First-principles data

Bi₄Ba₈H₂O (#139), (112) surface plane / r2SCAN / E_surf 0.5 J/m^2
WTaO₅ (#2) / r2SCAN+U / bulk elastic modulus 130 GPa
Ti₃Pb₇O₂₀ (#65) / HSE06 / computed electronic band gap 1.9 eV
ordered Ga₀.₂₅Al₀.₇₅N (#8) / Boltzmann equation in r2SCAN / Wigner coherence term as a fraction of the total lattice thermal conductivity at 300 K (r2SCAN, Boltzmann transport) 0.00 % / anisotropy factor κ_lat(max)/κ_lat(min) at T = 300 K from the BTE with the r2SCAN meta-GGA 1.41 / minimum over directions of the lattice thermal conductivity κ_l at 300 K from r2SCAN Boltzmann transport 122.75 W/(m·K) / mean ratio of phonon line width to phonon frequency at 300 K (DFT-BTE, r2SCAN) 0.30 % / orientation-averaged phonon thermal conductivity at 300 K from r²SCAN Boltzmann transport calculations 145.35 W/(m·K) / direction-averaged κ_L (r2SCAN, 300 K, 20 nm grains) 17.5 W/(m·K)
antifluorite Be₂C / r2SCAN+rVV10 / net magnetic moment μ 0.0 μB per atom
Ni₄Fe (#87) / r2SCAN+DMFT at 600 K with a fixed double counting, paramagnetic, with an assumed rate for phonons / ρ(T = 600 K) calculated within DMFT 68 μΩ-cm / Seebeck coefficient S of the paramagnetic phase at T = 600 K from DMFT 28 μV K⁻¹
Cd₃TeS₂ (#9) / HSE06 / computed lowest direct bandgap 1.65 eV
Ti₂Ni₃Li₅O₁₀ (#2) / r2SCAN+U / ρ 4.40 g/cm3 / energy relative to the most stable decomposition products 18 meV per atom
Ti2InN (P63/mmc), spin-orbit: if heavy / r2SCAN / minimum over directions of the phonon-limited resistivity ρ at 300 K (r2SCAN, with SOC correction if any) 32.80 μΩ-cm / resistivity along the most resistive direction divided by that along the least resistive (r²SCAN, any spin-orbit correction included) 1.09 / phonon-limited resistivity at 77 K from the Ziman formula (r2SCAN, including any spin-orbit correction) 2.90 μΩ-cm / temperature coefficient of the phonon-limited resistivity at 300 K (r2SCAN, with any spin-orbit correction) 0.424 % per K / electron Drude lifetime τ_D at T = 300 K from r2SCAN, with spin–orbit correction if any 12.6 fs / ħω_p (r2SCAN, incl. any SOC correction) 3.40 eV
AlCuBr₄ (#112) / r2SCAN with the gap of HSE06, with independent particles / thin-film extinction coefficient (k) at λ = 193 nm 0.26 / 193 nm refractive index (RI) of the film 2.06
AlZnAsSe (#160) / r2SCANh / computed lowest direct bandgap 2.55 eV / ρ 4.50 g/cm3 / energy relative to the most stable decomposition products 3 meV per atom
PtTi₂ (#139), (110) surface plane / r2SCAN / electron work function 4.1 eV
ordered Cd₀.₇₅Zn₀.₂₅S (#121), temperature: 300, mass of: S, mass: 79.0 / Boltzmann equation in r2SCAN+rVV10, with S's mass set to 79 / average lattice thermal conductivity at 300 K (BTE, r2SCAN) with the atomic mass of one element changed 5.97 W/(m·K) / maximum directional κ_L at 300 K from the r2SCAN phonon Boltzmann transport equation with one element's mass modified 6.15 W/(m·K) / minimum over directions of the lattice thermal conductivity κ_l at 300 K from r2SCAN Boltzmann transport with mass substitution on one element 5.62 W/(m·K) / κ_L,max/κ_L,min at 300 K (r²SCAN, BTE, mass of one element modified) 1.09 / isotopically pure average lattice thermal conductivity at 300 K (r2SCAN, BTE, one element's mass changed) 6.05 W/(m·K) / mean relative phonon linewidth at 300 K (BTE, r2SCAN, one element's mass changed) 1.93 %
Cu2B2TeS3 (C2), (101) surface / r2SCAN / E_surf 0.3 J/m^2
Ni₇Re (#225), (110) surface plane / r2SCAN / E_surf 2.6 J/m^2
Hg3CdTe4 (P-43m), temperature: 300, mass of: Cd, mass: 200.6 / Boltzmann equation in r2SCAN+rVV10, with Cd's mass set to 200.6 (remark: without scattering by electrons) / average lattice thermal conductivity at 300 K (BTE, r2SCAN) with the atomic mass of one element changed 0.67 W/(m·K) / maximum directional κ_L at 300 K from the r2SCAN phonon Boltzmann transport equation with one element's mass modified 0.67 W/(m·K) / minimum over directions of the lattice thermal conductivity κ_l at 300 K from r2SCAN Boltzmann transport with mass substitution on one element 0.67 W/(m·K) / κ_L,max/κ_L,min at 300 K (r²SCAN, BTE, mass of one element modified) 1.00 / isotopically pure average lattice thermal conductivity at 300 K (r2SCAN, BTE, one element's mass changed) 0.67 W/(m·K) / lattice thermal conductivity along the a axis at 300 K from the Boltzmann transport equation in r2SCAN with the atomic mass of one element changed 0.67 W/(m·K)
Al₂Ca₃O₆ (#161) / r2SCAN / formation energy per atom -3.3 eV atom⁻¹ [lab value: Al2Ca3O6 (Pa-3): formation enthalpy = -3559 kJ/mol, or -3.353 eV/atom (298 K)]
OsW₂B₂ (#58), compare: mixture / PBEsol against the same mixture relaxed again / E(compound) − E(competing-phase mixture) in PBEsol 37 meV per atom
BiSb₃Te₆ (#6), temperature: 300, bands: hse06, doping: 19 / Boltzmann transport at a constant relaxation time (r2SCAN's bands fitted to HSE06's, with spin-orbit coupling) / Seebeck coefficient at 300 K and a hole concentration of 10¹⁹ cm⁻³ in the constant relaxation time approximation 260 μV K⁻¹ / conductivity mass of holes (p = 10¹⁹ cm⁻³, T = 300 K) 0.15 mₑ / N_v*K* for 10¹⁹ holes/cm³ at T = 300 K 10.8 / maximum p-type power factor at 300 K (τ = 10 fs) 19.1 μW/(cm K²) / maximum p-type power factor along the best axis at 300 K (τ = 10 fs) 22.7 μW/(cm K²) / p-type power factor anisotropy at 300 K (best-axis peak over worst-axis value at the same doping) 1.9
Y3Rh4Hg (R-3m) / r2SCAN, with independent particles / thin-film extinction coefficient (k) at λ = 193 nm 2.16 / 193 nm refractive index (RI) of the film 1.52 / thickness giving an optical density (OD) of 3 at a wavelength of 193 nm 50 nm
AlFe₃ (#225) / r2SCAN, at 300 K with vibrations / vibrationally corrected r²SCAN volume at 300 K 12.26 Å^3/atom
double perovskite WNiSr₂O₆ (#87) / HSE06 / highest zone-centre vibrational wavenumber from HSE06, excluding the LO shift 872 1/cm / HSE06 I_IR of the most intense line 2788 km/mol per formula unit / total IR intensity per unit volume (HSE06) 82.93 km/mol per Å³ / HSE06 intensity of the strongest IR band as a share of the total IR intensity 27 % [lab value: highest zone-centre phonon = 850 cm⁻¹ (powder, Raman)]
InSc₂C MAX phase / r2SCAN / formation energy per atom -0.7 eV atom⁻¹
SnTe (Pnma) / Boltzmann equation in r2SCAN+rVV10 / Wigner coherence term as a fraction of the total lattice thermal conductivity at 300 K (r2SCAN, Boltzmann transport) 4.00 % / κ_L,max/κ_L,min (r2SCAN+vdW, 300 K) 3.1 / minimum over directions of the lattice thermal conductivity κ_l at 300 K from r2SCAN Boltzmann transport 0.68 W/(m·K) / mean fractional phonon linewidth ⟨Γ/ω⟩ at T = 300 K from vdW-corrected r²SCAN 1.9 % / orientation-averaged phonon thermal conductivity at 300 K from r²SCAN Boltzmann transport calculations 1.37 W/(m·K) [lab value: SnTe (Fm-3m): thermal conductivity = 9.1 W/(m K) (300 K)]
Ga₂Ta (#141) / r2SCAN / computed electronic band gap 0.0 eV
EuRhIn2 (Cmcm) / r2SCAN / maximum on-site magnetic moment 6.73 Bohr magnetons / J_s 0.88 T / modulus of the electron spin polarization P(E_F) 39 % / ferromagnetic stabilization energy relative to the lowest competing magnetic order 6 meV per magnetic atom
Ta₂CoMg₂O₈ (#15) / r2SCAN / ρ 6.91 g/cm3 / energy relative to the most stable decomposition products 40 meV per atom / cohesive energy 6.38 eV atom⁻¹
CaPdGe2 (Cmcm) / r2SCAN / formation energy per atom -0.6 eV atom⁻¹
Sc₄GeS₂ (#62) / r2SCAN / V/N 19 Å^3/atom
Lu₂CO₂N₂ (#164), temperature: 300 / Boltzmann equation in PET-MAD, on a structure that the potential relaxed and DFT didn't / relative coherence contribution to the lattice thermal conductivity at 300 K (BTE, machine-learned potential) 3.35 % / four-phonon scattering rate normalized to the total rate for heat-carrying phonons at 300 K (BTE with MLP force constants) 13.4 % / MFP below which phonons contribute 50% of κ_lat at 300 K (ML potential, BTE) 23.2 nm / phonon thermal conductivity along a at 300 K from the BTE with MLIP force constants 7.71 W/(m·K) / κ_lat along the b axis at 300 K from the phonon Boltzmann equation with a machine-learned potential 7.71 W/(m·K) / κ_ph ∥ c (300 K, BTE, ML potential) 4.75 W/(m·K)
Hg₂MgTe₃ (#9) / r2SCANh / computed electronic band gap 1.1 eV
SnCdAg₂Te₄ (#121) / r2SCAN / bulk elastic modulus 41 GPa